How well do first-principles methods describe ZrPo (P63/mmc)?

### Lattice constant a
| source | value | notes |
|---|---|---|
| r²SCAN | 3.812 Å | calculated |
| lab | 4.031 Å | NiAs type, 298 K |

### Lattice constant c
| source | value | notes |
|---|---|---|
| r²SCAN | 8.216 Å | calculated |
| lab | 6.907 Å | NiAs type, 298 K |

### Volume
| source | value | notes |
|---|---|---|
| r2SCAN+SOC | 26.11 Å³/atom | calculated |
| LDA | 25 Å³/atom | calculated |
| PBEsol+SOC | 25.13 Å³/atom | calculated |
| MS1 | 25.44 Å³/atom | calculated |
| WC | 26.11 Å³/atom | calculated |
| rev-vdW-DF2 | 26.74 Å³/atom | calculated |
| N12 | 25.35 Å³/atom | calculated |
| r²SCAN | 26.16 Å³/atom | calculated |
| HSE06 | 25.9 Å³/atom | calculated |
| PBEsol | 25.12 Å³/atom | calculated |
| PET-MAD-S 1.6 (machine-learned potential) | 25.9 Å³/atom | calculated |
| lab | 24.30 Å³/atom | diffraction |